Computed values

At the GGA-PBEsol level, F4 La1 Lu3 Se4 (space group Imm2) shows a theoretical direct gap Eg,dir of 1.769 eV.
At the HSE level, Ba2 S4 Si1 (space group Ama2) shows a theoretical direct gap Eg,dir of 4.329 eV.
According to HSE, Lu2 S7 Si2 (space group C2/m) has a theoretical direct gap Eg,dir of 3.078 eV.
At the HSE level, Be1 Hg2 Mg1 S4 (space group I-42m) shows a theoretical direct gap Eg,dir of 2.119 eV.
At the HSEsol level, stishovite (SiO2) shows a theoretical direct gap Eg,dir of 7.620 eV. Experiment gives it an optical gap of 8.75 eV (single crystal, 290 K, optical absorption threshold).
According to MN15, Ba2 Bi1 Nb1 O6 (space group R-3) has a theoretical direct gap Eg,dir of 4.935 eV. In experiments on Ba2 Bi1 Nb1 O6 (double perovskite, R-3), the smallest direct gap is 3.24 eV (film, UV-vis transmission and reflection).
At the HSE level, KO2Cl (space group C2/c) shows a theoretical direct gap Eg,dir of 4.699 eV.
According to SCAN, ordered LiGe0.5Si0.5S2 (space group Fmm2) has a theoretical direct gap Eg,dir of 1.993 eV.
At the PBE0 level, Bi2 Mg1 Rb2 Sr1 (space group P-4m2) (cell parameters taken from Cs2SrMgBi2) shows a theoretical direct gap Eg,dir of 1.434 eV.
According to DFT-LDA, Be1 P4 Si1 Sn1 Zn1 (space group I-4) has a theoretical direct gap Eg,dir of 1.300 eV.
At the r²SCAN level, Au1 Ga1 Se2 (space group P42/m) (+2% biaxial strain in (110), no Poisson relaxation) shows a theoretical direct gap Eg,dir of 3.027 eV.
At the sX-LDA level, Ag1 Nb1 O4 Rb2 (space group I-42m) shows a theoretical direct gap Eg,dir of 3.732 eV.
According to DSH, ordered Al0.5In0.5N (space group Pmc21) has a theoretical direct gap Eg,dir of 2.816 eV. When Al0.5In0.5N (alloy, wurtzite, P63mc) is measured, the optical gap is 2.56 eV (film, sputtered on sapphire, degenerate n-type 10^20-10^21 cm-3, Burstein-Moss shifted).
At the r2SCAN0 level, delta-GaSe (space group P63mc) (+2% uniaxial strain along [1-100]) shows a theoretical direct gap Eg,dir of 2.522 eV. Measurements on GaSe (P63mc) find a band gap of 3.0 eV (film, 2 layers, 77 K, scanning tunnelling spectroscopy).
According to r2SCAN+D3(BJ)-ATM, Al3 As5 B1 Ga1 (space group R3m) (-2.25% biaxial strain in (0001), no Poisson relaxation) has a theoretical direct gap Eg,dir of 0.638 eV.
At the mTASK level, α-GeTe (space group R3m) (+0.75% [0001]/[1-100] shear strain) shows a theoretical direct gap Eg,dir of 0.969 eV.
At the HSE level, Ba1 Hf3 S8 Sr1 (space group Cm) shows a theoretical direct gap Eg,dir of 2.743 eV.
At the HSE level, Hg1 K1 Rb1 Te1 (space group F-43m) shows a theoretical direct gap Eg,dir of 2.472 eV and a median ħω of optical transitions of 3.864 eV.
According to HSE, Ba2 O1 Te1 (space group P4/nmm) (+3% [001]/[100] shear strain) has a theoretical direct gap Eg,dir of 2.639 eV. In the lab, unstrained Ba2 O1 Te1 (P4/nmm) shows an optical gap of 3.0 eV (approximate value).
According to GW (G₀W₀@PBEsol), Al1 B1 N2 (space group R3m) (+1.5% [1-100]/[0001] shear strain) has a theoretical direct gap Eg,dir of 5.138 eV.
According to r2SCANh, MgZn6O7 (space group R3m) has a theoretical direct gap Eg,dir of 2.230 eV.
According to PBEsol0, K6 O2 S1 (space group P-31m) (external pressure of 3 GPa) has a theoretical direct gap Eg,dir of 2.997 eV.
At the evGW0@r2SCAN level, ordered Cd0.25Zn0.75Se0.25Te0.75 (space group Amm2) shows a theoretical direct gap Eg,dir of 2.047 eV.
At the DFT-LDA level, ordered Sc0.25In0.5Al0.25N (space group Cmmm) shows a theoretical direct gap Eg,dir of 1.040 eV.